Calculated properties

- Tm3Lu4Ir2S2 (Imm2): PBE crystallographic density D_x 11.01 g/cm^3, formation energy with respect to competing phases 41 meV per atom, N(E_F) 0.49 per eV per atom
- KLa2VS5 (I4/mcm): PBE heat of formation -1.66 eV/atom
- AgPdF3 (Imma): r2SCAN net spin moment 0.00 μ_B/atom
- LiNiO2 (P2_1/c), double counting: following, kelvin: 600: PBEsol+DMFT at 600 K share of the density of states projected onto magnetic ions at the poorer gap edge in dynamical mean-field theory (0 if there is no gap or a wide band sets it) 52 %
- FeMo(SO4)3 (Pc): r2SCAN crystallographic density D_x 3.37 g/cm^3, formation energy with respect to competing phases 18 meV per atom, cohesive energy per atom 4.65 eV/atom
- NaSr2OsTc2O9 (C2/m): r2SCAN net spin moment 0.00 μ_B/atom
- Ca3LaSbTe3 (Pmma): HSE06 under pressure (with r2SCAN's cells and pressures) HSE06 minimum direct gap deformation potential dE_g^dir/d ln V 2.95 eV
- ScMoCl6 (P2/m): r2SCAN+rVV10 largest local moment 1.68 μ_B, saturation magnetization 0.00 T
- KMn2SnO6 (Ama2): r2SCAN+rVV10 heat of formation -1.99 eV/atom
- Hf7Sn3O20 (Pc), compare: mixture: PBEsol GGA-PBEsol bandgap E_g 2.87 eV
- Tm2Zr3Pd10Sn5 (R-3m): PBE heat of formation -0.79 eV/atom
- Cs2PbCuCl6 (I4/mmm): HSE06 theoretical band gap E_g 0.46 eV
- KNa3WO5 (C2/m): r2SCAN+rVV10 average volume per atom 14.4 Å3/atom; vs measured: volume = 15.13 Å³/atom (diffraction)
- Cs2AuBi (Pmma): r2SCAN+rVV10 net spin moment 0.00 μ_B/atom
- NbB (P6_3/mmc): r2SCAN heat of formation -0.65 eV/atom
- Pr2Pd6B (Fm-3m): r2SCAN+rVV10 (remark: 4f moments left out) net spin moment 0.00 μ_B/atom
- CsTlGe2Br6 (R3m): HSEsol heat of formation -0.94 eV/atom
- Rb2AuGaCl6 (Fm-3m): HSEsol theoretical band gap E_g 0.55 eV
- NiFe2F6 (Cmmm): r2SCAN+U heat of formation -2.46 eV/atom
- CdAl2GeN4 (Pc): r2SCAN theoretical minimum vertical gap between the valence and conduction bands 2.46 eV
- NbNi4Ga3 (Im-3m): PBE crystallographic density D_x 8.50 g/cm^3, formation energy with respect to competing phases 123 meV per atom, cohesive energy per atom 4.49 eV/atom, N(E_F) 0.79 per eV per atom
- CoTe2O5 (P-42_1m), double counting: following, kelvin: 600: PBEsol+DMFT at 600 K share of the density of states projected onto magnetic ions at the poorer gap edge in dynamical mean-field theory (0 if there is no gap or a wide band sets it) 4 %, DMFT lasting moment m averaged over the Co sites 2.9 μ_B
- HgSb2O6 (P-31m): DD-r2SCANH with spin-orbit coupling theoretical band gap E_g 2.95 eV
- LiBe2(BO3)F2 (P2_1): HSE06 theoretical band gap E_g 8.48 eV
- CsCuCl3 (P4/m): r2SCAN+rVV10 heat of formation -1.37 eV/atom
- Mo4NiB3 (I4/mcm): r2SCAN net spin moment 0.00 μ_B/atom
- Rb2Sr2PbTe (P4mm): r2SCAN heat of formation -0.88 eV/atom
- Cr2MoO5(OH) (Pmn2_1): a test of r2SCAN+U's magnetic order (no splitting calculated) HSE06 mean altermagnetic band splitting 0.000 eV
- K2Mn5O10 (C2/m): r2SCAN average volume per atom 11.3 Å3/atom
- Cs2NbVBr6 (P-3m1): r2SCAN+U average volume per atom 33.8 Å3/atom
- ScAlTe3 (R3m): rev-vdW-DF2 net spin moment 0.00 μ_B/atom
- V2H (P42/mmc): r2SCAN average volume per atom 10.0 Å3/atom